First-principles data

Formula, Space group, Functional, Remark, Calculated band gap Eg [eV], experimental value
BrF3Ge, "Cmc2_1, #36", HSE06+D3, -, 5.6, -
Bi2O2Se3Sr2, "C2/m, #12", HSE06, -, 1.6, -
ordered Mg0.8Cd0.2S, "R3m, #160", HSE06, -, 3.4, -
InSbTe, "Pnma, #62", HSE06, -, 1.0, -
zincblende magnesium sulfide, -, HSE06, -, 4.6, -
magnesium mercury telluride Mg2HgTe3, "Cc, #9", QSGW, -, 2.8, -
8H-zinc sulphide, "P6_3mc, #186", r²SCANh, -, 3.4, band gap 3.83 eV (8H)
Ge2MoO5, "P2_1/c, #14", HSE06, -, 2.4, -
Ba3Sc2WO9, P-3m1, r²SCANh, -, 3.7, -
chalcopyrite zinc tin arsenide, -, HSE06, -, 0.7, "band gap 0.7 eV (polycrystal, thermal gap from Arrhenius slope of high-temperature conductivity)"
gadolinium neptunium telluride GdNpTe4, "P4mm, #99", HSE06, -, 0.0, -
Li5NbO5, C2/m, HSE06, -, 4.6, -
Cd2HgSeTe2, "Cmc2_1, #36", HSE06, -, 1.0, -
intermetallic Y4Ag3In, "R-3m, #166", r²SCAN, -, 0.0, -
samarium stannate, "Fd-3m, #227", TASK, 4f levels left out, 4.5, -
AsCuO4, "C2/c, #15", r²SCAN+rVV10, -, 1.3, -
intermetallic MgHf3Co8, "P3m1, #156", r²SCAN, -, 0.0, -
titanium lead oxide Ti6Pb2O, "P-3m1, #164", r²SCAN, -, 0.0, -
chalcopyrite As2BeSi, -, evGW0, -, 2.0, -
copper iron oxide CuFeO3, "Pnma, #62", r²SCAN+U, -, 0.3, -
potassium tin telluride K2SnTe2, "Cmc2_1, #36", G0W0 with spin-orbit coupling, -, 2.1, -
ThTe2I2, C2/m, HSE06, -, 1.2, -
Cu2HgGeSeS3, Cm, HSE06, -, 1.0, -
antifluorite magnesium germanide, -, G0W0 with spin-orbit coupling, -, 0.7, "band gap 0.54 eV (antifluorite, 298 K)"